Computed values

Ruddlesden-Popper barium orthoplumbate, temperature: 300, carriers: electrons, doping: 19 by r²SCAN's bands with HSE06's correction to the gap (with spin-orbit coupling) -> calculated band gap with spin-orbit coupling 2.53 eV [experiment: band gap 1.7 eV (tetragonal, powder)]
Li4SrSb2 (space group P6_3/mmc, hexagonal) by r2SCAN -> magnetic moment 0.0 μB/atom
AgAu3S2 (space group R-3m, rhombohedral) by r²SCAN+rVV10 -> density 9.32 g/cm³, cohesive energy 3.52 eV/atom
NaSbTe2 (space group C2/c) by r2SCAN -> magnetic moment 0.0 μB/atom
Re3BeAlSi4 (space group Cm, monoclinic) by HSE06 -> volume 13 Å³/atom
Ca2CdWO6 (space group P2_1/c, monoclinic) by r2SCAN -> density-of-states mass of the electrons 1.17 mₑ, electron mass in the lightest direction 0.92 mₑ, electron mass in the heaviest direction 2.34 mₑ, electrons' distance to the next band at their edge 0.40 eV, density-of-states mass of the holes 11.85 mₑ, hole mass in the lightest direction 3.34 mₑ
Li3H2F (space group P-3m1, trigonal) by r2SCAN -> calculated least direct gap 4.98 eV
RbHTe (space group R3m, rhombohedral) by DD-r²SCANH with spin-orbit coupling -> calculated band gap 4.4 eV
Ga2Se2S (space group Cc, monoclinic) by HSE06 -> calculated least direct gap 2.72 eV
TlCl (space group Pm-3m) by HSE06 -> calculated band gap 2.8 eV [experiment: band gap 3.25 eV (CsCl structure, 4.2 K, indirect, X6+ to R6-)]
SrCaIBr3 (space group P21) by r²SCAN+rVV10 -> formation energy -2.2 eV/atom
Li2Mg5Ge2Te8 (space group P-3m1, trigonal) by r²SCAN+rVV10 -> static dielectric constant 42